Computed values

* BaHgAsH [P4/nmm]: optB88-vdW lowest optical phonon frequency at Γ (imaginary shown as negative) 34.02 cm⁻¹
* Pb4S3Se [I4/mmm]: LDA (remark: doubtful: it includes the strain energy of another functional's geometry) ΔH_f -0.59 eV per atom
* YGeBi [Cmcm]: PBEsol+U+D3(BJ) calculated energy gap 0.00 eV
* Zn4Se3Te [I-42m]: vdW-DF3-opt1 ΔH_f -0.59 eV per atom
* Cu2CdSnSeTe3 [Cm], uniaxial [010] strain of +3%: HISS calculated energy gap 1.02 eV
* MoMn2Pt [P4/mmm], on the lattice of CrMn2Pt: r2SCAN (remark: doubtful: a control may not isolate what it is meant to, or may not be quite as described; without LO-TO splitting) highest-frequency Γ mode without LO–TO splitting 263 cm⁻¹
* Ga3NP2 [Imm2], +1.6% biaxial strain in the (001) plane, other dimensions held: PBEsol E_strain 6.014 meV per atom, direction-averaged in-plane stress σ_ip (positive for tension) 3.549 GPa
* SnGe2 [P-3m1]: WC density of states N(E) averaged over approximately E_F ± 0.2 eV 0.063 states/eV per atom
* Sr3AlO [Pm-3m]: r2SCAN ΔH_f -1.27 eV per atom
* gallium antimonide-I, biaxial ε_∥ = +3%, (110) plane: HSE06 (remark: doubtful: the result may have an error that comes from the set-up or the analysis) calculated E_g^dir 0.257 eV, E_strain 20.52 meV per atom, direction-averaged in-plane stress σ_ip (positive for tension) 3.912 GPa [expt.: unstrained GaSb (F-43m): band gap 0.8 eV (80 K, optical absorption edge)]
* Al4S4TeSe [Imm2]: r2SCAN cell volume per atom 25.2 Å3/atom
* InGaAlBN4 [I-4]: RPA@r2SCAN ΔH_f -0.62 eV per atom
* Li2Ba2ZrS5 [C2/m], -0.5% biaxial strain in the (001) plane: WC E_strain 0.403 meV per atom, direction-averaged in-plane stress σ_ip (positive for tension) -0.556 GPa
* MoRhAg [Imm2]: PBEsol density of states N(E) averaged over approximately E_F ± 0.2 eV 0.686 states/eV per atom, average Fermi velocity 3.970 10⁵ m/s, G_Hill 101.3 GPa, VRH-averaged elastic modulus E 264.9 GPa, Drude plasma energy ħω_p averaged over directions 4.795 eV, direction-averaged resistivity scaling figure of merit (ρ_0λ) 10.25 10⁻¹⁶ Ω m²
* MoSi4C5 [P3m1]: r2SCAN density of states N(E) averaged over approximately E_F ± 0.2 eV 0.145 states/eV per atom
* RbKPdBr4 [Pmmm]: PBEsol elastic Debye temperature θ_D 134.5 K
* HfNb2Au [P4/mmm]: PBEsol (remark: without LO-TO splitting) highest-frequency Γ mode without LO–TO splitting 175 cm⁻¹
* Mg2ScPd3 [P4/mmm]: MACE-MPA-0 (machine-learned potential) (remark: without LO-TO splitting) highest-frequency Γ mode without LO–TO splitting 278 cm⁻¹
* Rh (rhodium) [R-3m]: r2SCAN v_L (polycrystal) 6.048 km s⁻¹, S-wave velocity of the polycrystalline material 3.219 km s⁻¹, elastic Debye temperature θ_D 446.3 K [expt.: Rh (Fm-3m): transverse speed of sound 3470 m/s; Rh (fcc, Fm-3m): longitudinal speed of sound 6.19 km/s (293 K); Rh (phase not stated): Debye temperature 480 K (calorimetric, Debye fit near T/theta = 0.3)]
* InSn [P4/mmm]: HSE06 density of states N(E) averaged over approximately E_F ± 0.2 eV 0.409 states/eV per atom
* Mn3WB8 [Fmmm]: HISS density of states N(E) averaged over approximately E_F ± 0.4 eV 0.140 states/eV per atom, near-E_F spin polarization 22.46 %, highest spin moment of any atom 4.098 μB
* Hf4AuN2S [P-6m2]: PET-OMat-S (machine-learned potential) G_Hill 85.75 GPa, VRH-averaged elastic modulus E 219.5 GPa, elastic tensor component C11 262.2 GPa, elastic tensor component C12 93.84 GPa, elastic tensor component C13 128.1 GPa, elastic tensor component C33 279.6 GPa
* HgCd2STe2 [C2]: r2SCAN lowest optical phonon frequency at Γ (imaginary shown as negative) 27.17 cm⁻¹
* Ru3Al2Si [P4/mmm]: HSE06 lowest optical phonon frequency at Γ (imaginary shown as negative) 99.83 cm⁻¹